Formula  Symmetry  experiment  Method  Linear birefringence  Refr. index
Ga2Se3  I41md, #109  Ga2Se3 (F-43m): refractive index 2.7 (Wemple-DiDomenico fit to the index from reflectance below the gap)  r²SCANh, of the electrons alone, at long wavelengths  0.060  2.290
WCa3O6  P21/c, #14  -  r²SCANh, of the electrons alone, at long wavelengths  0.035  1.966
Ge3P4  P-43m, #215  -  r²SCANh, of the electrons alone, at long wavelengths  0.000  3.533
KZn4Sb3O12  R3  -  HSE06, of the electrons alone, at long wavelengths  0.018  1.863
NbCsS5  P21/c, #14  -  r²SCANh, of the electrons alone, at long wavelengths  0.595  2.216
Mg3MoN4  Pmn21  -  r²SCANh, of the electrons alone, at long wavelengths  0.076  2.169
ZnBaF4  Cmc21, #36  refractive index 1.5215 (single crystal, greatest principal value, along c axis (A21am setting))  r²SCAN, of the electrons alone, at long wavelengths  0.030  1.560
Nb2Sb24O41  P222, #16  -  r²SCAN, of the electrons alone, at long wavelengths  0.053  2.351
pyrochlore Nb2Ca2O7  -  Nb2Ca2O7 (phase not stated): refractive index 2.16 (single crystal, middle principal value)  r²SCAN, of the electrons alone, at long wavelengths  0.000  2.257
Ba2Si5N8  Pmn21, #31  -  r²SCAN, of the electrons alone, at long wavelengths  0.018  2.146
Zn2HgMgS4  I-4, #82  -  r²SCANh, of the electrons alone, at long wavelengths  0.031  2.296
Na4TiO4  P-1  -  HSE06, of the electrons alone, at long wavelengths  0.022  1.605
ZrLa2O5  Pnma, #62  -  HSE06, of the electrons alone, at long wavelengths  0.022  1.996
FeLaCaSbO6  P1, #1  -  HSE06, on the structure from r²SCAN+U, of the electrons alone, at long wavelengths  0.018  2.004
Ca(BrO3)2·H2O  P21/c  -  r²SCAN0, of the electrons alone, at long wavelengths  0.058  1.621
Sr3B2O6  R-3c, #167  -  r²SCAN, of the electrons alone, at long wavelengths  0.117  1.714
SnCd2GeP4  I-4, #82  -  HSEsol, of the electrons alone, at long wavelengths  0.024  3.147
Al2CaO4  Fd-3m, #227  Al2CaO4 (P21/c): size of the birefringence 0.02 (single crystal, at 589 nm), refractive index 1.643 (at 589 nm)  r²SCAN, of the electrons alone, at long wavelengths  0.000  1.773
corundum-type In2O3  -  In2O3 (Ia-3): refractive index 2.0778 (at 643.8 nm, minimum-deviation prism)  PBE0, of the electrons alone, at long wavelengths  0.051  2.035
defect chalcopyrite Al2CdTe4  -  -  HSEsol, of the electrons alone, at long wavelengths  0.007  2.656
PaMn3O6  P1, #1  -  HSE06, on the structure from r²SCAN, of the electrons alone, at long wavelengths  0.184  2.160
Sr2Ge3O8  P21/c, #14  -  r²SCAN0, of the electrons alone, at long wavelengths  0.039  1.648
beta-VTeO4  -  -  HSE06, on the structure from r²SCAN, of the electrons alone, at long wavelengths  0.134  2.061
rock-salt BaO  Fm-3m  refractive index 1.98 (at 589.3 nm, 293 K)  r²SCANh, of the electrons alone, at long wavelengths  0.000  1.927
TiLi11Sb5  Cm, #8  -  r²SCAN, of the electrons alone, at long wavelengths  0.214  3.227
SnFeLaSrO6  Pc, #7  -  HSE06, on the structure from r²SCAN+U, of the electrons alone, at long wavelengths  0.017  2.110
BaW3O10  P21/c  -  r²SCANh, of the electrons alone, at long wavelengths  0.164  1.967
SrBa3O4  Pm-3m, #221  -  r²SCANh, of the electrons alone, at long wavelengths  0.000  1.909
Cu2MgSiSe2S2  C2  -  r²SCANh, of the electrons alone, at long wavelengths  0.096  2.453
ZnAlAsS  Pca21  -  r²SCANh, of the electrons alone, at long wavelengths  0.073  2.548
Zr2Lu2O7  C2/m, #12  -  PBE0, of the electrons alone, at long wavelengths  0.058  1.835
V15TiO24  P1, #1  -  PBEsol+U, of the electrons alone, at long wavelengths  0.646  3.400